According to PBEsol, Ti$_2$AlSb$_3$ in No. 115 has a bulk modulus of 101 GPa.
At the HISS level, Cs$_2$PdF$_3$Cl in No. 38 shows a volume of 26.8 Å³ per atom.
At the SevenNet-l3i5 (machine-learned potential) level, Nb$_5$Ni in No. 123 (remark: without LO-TO splitting) shows a top optical phonon of 202 cm⁻¹.
At the r2SCAN level, Fe4BiAs in Imma shows a theoretical band gap of 0.00 eV.
At the evGW@r²SCAN level, AlIn$_3$P$_2$Sb$_2$ in No. 8 shows a theoretical band gap of 1.02 eV.
At the r2SCAN level, Mg$_6$ZnS$_2$Se$_5$ in No. 160 shows an energy of formation of -1.42 eV per atom.
Measurements on NiSi (Pnma) find a highest zone-centre phonon of 398 cm⁻¹ (film, Raman scattering at room temperature). According to r2SCAN, B20 NiSi in P213 (+1.2% uniaxial strain along [001]) (remark: without LO-TO splitting) has a top optical phonon of 390 cm⁻¹.
According to r2SCAN, ordered Hf$_{0.5}$Ti$_{1.5}$P in No. 107 has a resistivity at 300 K of 20.8 μΩ cm.
According to PBEsol+DMFT, V2Nb2MoWP6 in R3, No. 146 has a largest lasting moment of a d shell in the paramagnet of 0.216 μB, a largest instantaneous moment of a d shell of 1.854 μB and a mass enhancement of the quasiparticles of 1.163.
According to AM05, NiIn$_2$ in No. 123 has a density of states within about 0.2 eV of the Fermi level of 0.504 states/eV per atom and a mean Fermi velocity of 7.303 10⁵ m/s.
Experimentally, unstrained In2O3 (α, corundum, R-3c) has a = 5.487, c = 14.51 Å and a density of 7.3115 g/cm³. According to r2SCAN, corundum-type indium sesquioxide (-0.75% biaxial strain in the (11-20) plane) has a lattice constant a of 5.486 Å, a lattice constant c of 14.45 Å, a density of 7.290 g/cm³, a mean distance to the nearest neighbour of 2.122 Å, a shortest distance from In to its first shell of neighbours of 2.121 Å and a longest distance from In to its first shell of neighbours of 2.260 Å.
According to r²SCAN+SOC, LaGeAl3 in I4mm has a volume of 20.7 Å³ per atom.
At the HSE06 level, Cs$_3$TlF$_4$ in No. 160 (+1% biaxial strain in the (0001) plane) shows a theoretical smallest direct gap of 5.807 eV, an energy relative to the unstrained cell of 0.511 meV/atom and a mean in-plane stress, positive in tension of 0.297 GPa.
According to PBEsol, Al2B3N5 in R3m (-0.75% biaxial strain in the (0001) plane) has an energy relative to the unstrained cell of 1.790 meV/atom and a mean in-plane stress, positive in tension of -5.062 GPa.
At the PBEsol level, ordered LiCl$_{0.5}$Br$_{0.5}$ in No. 115 (at 2 GPa) shows a volume of 20.6 Å³ per atom.
According to r2SCAN, Cu$_2$ZnSiS$_2$Te$_2$ in No. 5 has an energy of formation of -0.42 eV per atom.